Calculated properties

formula	space group	system	theory	remark	result	expt.
Pb₄AsTe₂Br	P1, triclinic	P1 atomic arrangement	PET-OMAD-S (machine-learned potential)	-	polycrystalline shear modulus in the Voigt-Reuss-Hill approximation 17.41 GPa; aggregate Young's modulus Y (VRH) 45.08 GPa; highest zone-center phonon frequency of the computed cell 135.5 cm^-1; ΔE relative to the C2/m configuration -1.682 meV/atom	-
intermetallic Na₃Li₃Bi₂	P3m1, trigonal	-	PET-MAD-S 1.6 (machine-learned potential)	-	polycrystalline shear modulus in the Voigt-Reuss-Hill approximation 12.89 GPa; aggregate Young's modulus Y (VRH) 31.54 GPa; elastic stiffness coefficient c11 41.92 GPa; elastic stiffness coefficient c12 16.20 GPa; elastic stiffness coefficient c13 1.48 GPa; elastic stiffness coefficient c33 49.52 GPa	-
HfTa₂TiSi₄ (hafnium tantalum titanium silicide)	Pmmm, orthorhombic	-	PET-OMat-S (machine-learned potential)	-	polycrystalline shear modulus in the Voigt-Reuss-Hill approximation 58.39 GPa; aggregate Young's modulus Y (VRH) 155.3 GPa	-
Hg3SeTe2	P3m1	-	PBEsol+D3	doubtful	polycrystalline shear modulus in the Voigt-Reuss-Hill approximation 11.06 GPa; aggregate Young's modulus Y (VRH) 30.98 GPa; elastic stiffness coefficient c11 71.88 GPa; elastic stiffness coefficient c33 74.37 GPa; elastic stiffness coefficient c44 9.84 GPa; S-wave velocity of the polycrystalline material 1.167 km s⁻¹	-
cubic dititanium carbide	-	-	PET-OMat-S (machine-learned potential)	-	polycrystalline shear modulus in the Voigt-Reuss-Hill approximation 65.14 GPa; aggregate Young's modulus Y (VRH) 168.8 GPa; elastic stiffness coefficient c11 173.6 GPa; elastic stiffness coefficient c12 119.4 GPa; elastic stiffness coefficient c44 115.6 GPa	-
CdZnGa4O8	F-43m	-	GFN1-xTB (tight binding)	-	polycrystalline shear modulus in the Voigt-Reuss-Hill approximation 30.26 GPa; aggregate Young's modulus Y (VRH) 81.33 GPa; elastic stiffness coefficient c11 111.4 GPa; elastic stiffness coefficient c12 74.41 GPa; elastic stiffness coefficient c44 42.07 GPa; νH 0.344	-
wurtzite cadmium telluride	P6₃mc, hexagonal	-	SevenNet-0+D3(BJ) (machine-learned potential)	-	polycrystalline shear modulus in the Voigt-Reuss-Hill approximation 8.24 GPa; aggregate Young's modulus Y (VRH) 23.12 GPa; elastic stiffness coefficient c11 49.99 GPa; elastic stiffness coefficient c12 36.15 GPa; elastic stiffness coefficient c13 31.28 GPa; elastic stiffness coefficient c33 62.39 GPa	CdTe (F-43m): shear modulus = 14.2 GPa; CdTe (zincblende, F-43m): Young's modulus = 37 GPa
HfGeSn₃S₅Se₅	P3m1, trigonal	-	PET-OMat-S+D3(BJ) (machine-learned potential)	-	polycrystalline shear modulus in the Voigt-Reuss-Hill approximation 18.17 GPa; aggregate Young's modulus Y (VRH) 46.63 GPa; elastic stiffness coefficient c11 114.9 GPa; elastic stiffness coefficient c12 40.69 GPa; elastic stiffness coefficient c13 17.93 GPa; elastic stiffness coefficient c33 27.45 GPa	-
SiGe	P63/mmc	-	PET-OMAD-S (machine-learned potential)	-	polycrystalline shear modulus in the Voigt-Reuss-Hill approximation 27.41 GPa; aggregate Young's modulus Y (VRH) 73.94 GPa; total-energy difference E − E_R3̄m 259.3 meV/atom	-
SnSi7C8	Pm	-	PET-OMAD-S (machine-learned potential)	-	polycrystalline shear modulus in the Voigt-Reuss-Hill approximation 152.6 GPa; aggregate Young's modulus Y (VRH) 365.4 GPa; νH 0.197; HV (empirical estimate) 23.05 GPa; speed of sound (longitudinal, polycrystalline) 10.20 km s⁻¹; S-wave velocity of the polycrystalline material 6.268 km s⁻¹	-
ZrBa₂GeO₆	Amm2, orthorhombic	at the lattice parameters of Pb₂ZrGeO₆	MACE-MPA-0 (machine-learned potential)	-	polycrystalline shear modulus in the Voigt-Reuss-Hill approximation 47.06 GPa; aggregate Young's modulus Y (VRH) 120.3 GPa; νH 0.278; speed of sound (longitudinal, polycrystalline) 5.008 km s⁻¹; S-wave velocity of the polycrystalline material 2.779 km s⁻¹; θD from the mean sound velocity 377.4 K	-
InGaAl₂Se₆ (indium gallium aluminum selenide)	R3, rhombohedral	-	MACE-MPA-0 (machine-learned potential)	-	polycrystalline shear modulus in the Voigt-Reuss-Hill approximation 17.42 GPa; aggregate Young's modulus Y (VRH) 47.60 GPa; elastic stiffness coefficient c11 92.92 GPa; elastic stiffness coefficient c12 56.65 GPa; elastic stiffness coefficient c13 33.96 GPa; elastic stiffness coefficient c33 99.34 GPa	-
Hf₂TaC₂Si	P3m1, trigonal	-	PET-OMat-S (machine-learned potential)	-	polycrystalline shear modulus in the Voigt-Reuss-Hill approximation 122.0 GPa; aggregate Young's modulus Y (VRH) 304.2 GPa; elastic stiffness coefficient c11 338.6 GPa; elastic stiffness coefficient c12 109.8 GPa; elastic stiffness coefficient c13 139.7 GPa; elastic stiffness coefficient c33 348.9 GPa	-
InBAsSb	P3m1	-	PW91	doubtful	polycrystalline shear modulus in the Voigt-Reuss-Hill approximation 35.47 GPa; aggregate Young's modulus Y (VRH) 89.14 GPa; elastic stiffness coefficient c11 107.9 GPa; elastic stiffness coefficient c12 39.33 GPa; elastic stiffness coefficient c13 25.08 GPa; elastic stiffness coefficient c33 158.2 GPa	-
ZnHgS₂ (zinc mercury sulfide)	P3m1, trigonal	at the lattice parameters of CdHgS₂	GGA-PBE	-	polycrystalline shear modulus in the Voigt-Reuss-Hill approximation 19.38 GPa; aggregate Young's modulus Y (VRH) 47.90 GPa; elastic stiffness coefficient c11 53.11 GPa; elastic stiffness coefficient c12 19.21 GPa; elastic stiffness coefficient c13 13.37 GPa; elastic stiffness coefficient c33 75.58 GPa	-
Ta₅NbV₂C₈ (tantalum niobium vanadium carbide)	P2/m, monoclinic	-	PET-MAD-S 1.6 (machine-learned potential)	-	polycrystalline shear modulus in the Voigt-Reuss-Hill approximation 160.4 GPa; aggregate Young's modulus Y (VRH) 395.9 GPa; νH 0.234; speed of sound (longitudinal, polycrystalline) 6.293 km s⁻¹; S-wave velocity of the polycrystalline material 3.708 km s⁻¹; θD from the mean sound velocity 556.3 K	-
InTe	P63/mmc	on the lattice of InSe	DFT-LDA	doubtful	polycrystalline shear modulus in the Voigt-Reuss-Hill approximation 20.36 GPa; aggregate Young's modulus Y (VRH) 55.49 GPa; elastic stiffness coefficient c11 90.20 GPa; elastic stiffness coefficient c12 52.99 GPa; elastic stiffness coefficient c13 48.24 GPa; elastic stiffness coefficient c33 134.8 GPa	-
In₄SbAs₃	P4̄3m, cubic	-	PET-OMat-S (machine-learned potential)	-	polycrystalline shear modulus in the Voigt-Reuss-Hill approximation 23.02 GPa; aggregate Young's modulus Y (VRH) 59.03 GPa; elastic stiffness coefficient c11 65.10 GPa; elastic stiffness coefficient c12 35.13 GPa; elastic stiffness coefficient c44 30.70 GPa; νH 0.282	-
SnSi₁₁ (tin silicide)	Cm, monoclinic	-	PET-OMAD-S (machine-learned potential)	-	polycrystalline shear modulus in the Voigt-Reuss-Hill approximation 44.12 GPa; aggregate Young's modulus Y (VRH) 112.1 GPa; νH 0.271; HV (empirical estimate) 6.662 GPa; speed of sound (longitudinal, polycrystalline) 7.063 km s⁻¹; S-wave velocity of the polycrystalline material 3.959 km s⁻¹	-
rock-salt magnesium oxide	-	-	GGA-PBE	-	polycrystalline shear modulus in the Voigt-Reuss-Hill approximation 120.0 GPa; aggregate Young's modulus Y (VRH) 285.1 GPa; elastic stiffness coefficient c11 275.1 GPa; elastic stiffness coefficient c12 91.10 GPa; elastic stiffness coefficient c44 143.3 GPa	shear modulus = 130.3 GPa (rock salt, single crystal, 300 K, Brillouin light scattering with XRD), Young's modulus = 332 GPa (298 K, Irtran 5), C11 = 296 GPa (single crystal, 298 K), C12 = 95.36 GPa (single crystal, 298 K), C44 = 156 GPa (periclase, single crystal)
TaNb7C4N4	C2	-	MACE-MPA-0 (machine-learned potential)	-	polycrystalline shear modulus in the Voigt-Reuss-Hill approximation 108.5 GPa; aggregate Young's modulus Y (VRH) 293.1 GPa; νH 0.350; speed of sound (longitudinal, polycrystalline) 7.409 km s⁻¹; S-wave velocity of the polycrystalline material 3.554 km s⁻¹; θD from the mean sound velocity 530.2 K	-
ZrSi₃O₈	P2/m, monoclinic	-	MACE-MPA-0+D3(BJ) (machine-learned potential)	-	polycrystalline shear modulus in the Voigt-Reuss-Hill approximation 162.1 GPa; aggregate Young's modulus Y (VRH) 405.4 GPa; νH 0.251; speed of sound (longitudinal, polycrystalline) 10.26 km s⁻¹; S-wave velocity of the polycrystalline material 5.920 km s⁻¹; θD from the mean sound velocity 938.0 K	-
GaP	R-3m	-	PET-MAD-S 1.6 (machine-learned potential)	-	polycrystalline shear modulus in the Voigt-Reuss-Hill approximation 50.72 GPa; aggregate Young's modulus Y (VRH) 124.9 GPa; energy relative to zinc blende 130.9 meV/atom; νH 0.231; HV (empirical estimate) 7.658 GPa; speed of sound (longitudinal, polycrystalline) 5.930 km s⁻¹	GaP (F-43m): shear modulus = 56.5 GPa, Young's modulus = 140 GPa, Poisson's ratio = 0.31 (single crystal), longitudinal speed of sound = 6.3 km/s; GaP (zinc-blende, F-43m): Knoop hardness = 950 kgf/mm²
zinc chloride	R3̄m, rhombohedral	-	DFT-LDA	-	polycrystalline shear modulus in the Voigt-Reuss-Hill approximation 14.06 GPa; aggregate Young's modulus Y (VRH) 36.25 GPa; elastic stiffness coefficient c11 89.35 GPa; elastic stiffness coefficient c12 33.48 GPa; elastic stiffness coefficient c13 10.04 GPa	-
In₄TeSeS₂	P3m1, trigonal	-	PET-MAD-S 1.6+D3(BJ) (machine-learned potential)	-	polycrystalline shear modulus in the Voigt-Reuss-Hill approximation 14.85 GPa; aggregate Young's modulus Y (VRH) 38.13 GPa; elastic stiffness coefficient c11 67.24 GPa; elastic stiffness coefficient c12 24.37 GPa; elastic stiffness coefficient c13 14.47 GPa; elastic stiffness coefficient c33 37.86 GPa	-
Cd2Zn2Se2TeS	P3m1	-	Stillinger-Weber (force field)	-	polycrystalline shear modulus in the Voigt-Reuss-Hill approximation 31.95 GPa; aggregate Young's modulus Y (VRH) 82.67 GPa; elastic stiffness coefficient c11 114.8 GPa; elastic stiffness coefficient c12 48.57 GPa; elastic stiffness coefficient c13 40.90 GPa; elastic stiffness coefficient c33 111.9 GPa	-
intermetallic CaMg₂Bi₂	P3̄m1, trigonal	-	r²SCAN	-	polycrystalline shear modulus in the Voigt-Reuss-Hill approximation 26.09 GPa; aggregate Young's modulus Y (VRH) 63.95 GPa; elastic stiffness coefficient c11 76.69 GPa; elastic stiffness coefficient c12 25.78 GPa; elastic stiffness coefficient c13 19.48 GPa	-
NaSbP2	Fd-3m	-	SevenNet-l3i5 (machine-learned potential)	-	polycrystalline shear modulus in the Voigt-Reuss-Hill approximation 12.09 GPa; aggregate Young's modulus Y (VRH) 34.33 GPa; elastic stiffness coefficient c11 84.29 GPa; elastic stiffness coefficient c12 64.54 GPa; elastic stiffness coefficient c44 13.84 GPa	-
NbZrTiO₆ (niobium zirconium titanium oxide)	P3m1, trigonal	-	SevenNet-0 (machine-learned potential)	-	polycrystalline shear modulus in the Voigt-Reuss-Hill approximation 84.48 GPa; aggregate Young's modulus Y (VRH) 223.6 GPa; elastic stiffness coefficient c11 326.1 GPa; elastic stiffness coefficient c12 147.3 GPa; elastic stiffness coefficient c13 171.2 GPa; elastic stiffness coefficient c33 272.5 GPa	-
SnGe₂Si₇	R3m, rhombohedral	-	PET-OMat-S (machine-learned potential)	-	polycrystalline shear modulus in the Voigt-Reuss-Hill approximation 50.23 GPa; aggregate Young's modulus Y (VRH) 122.5 GPa; elastic stiffness coefficient c11 146.3 GPa; elastic stiffness coefficient c12 38.21 GPa; elastic stiffness coefficient c13 32.04 GPa; elastic stiffness coefficient c33 158.5 GPa	-
SnGeC4	P3m1	-	PET-MAD-S 1.6 (machine-learned potential)	doubtful: the cell is unstable against strain in DFT	polycrystalline shear modulus in the Voigt-Reuss-Hill approximation 85.75 GPa; aggregate Young's modulus Y (VRH) 220.8 GPa; elastic stiffness coefficient c11 250.7 GPa; elastic stiffness coefficient c12 143.7 GPa; elastic stiffness coefficient c13 78.13 GPa; elastic stiffness coefficient c33 484.8 GPa	-
stishovite (SiO2)	P42/mnm	-	r²SCAN	-	polycrystalline shear modulus in the Voigt-Reuss-Hill approximation 225.5 GPa; aggregate Young's modulus Y (VRH) 544.2 GPa; elastic stiffness coefficient c11 449.9 GPa; elastic stiffness coefficient c12 201.2 GPa; elastic stiffness coefficient c13 195.8 GPa	shear modulus = 220.3 GPa (single crystal, Hill average of measured single-crystal constants), Young's modulus = 531 GPa (ultrasonic sound velocities), C11 = 453 GPa (stishovite (rutile structure), 298 K), C12 = 211 GPa (stishovite (rutile structure), 298 K), C13 = 204 GPa (stishovite, Brillouin scattering)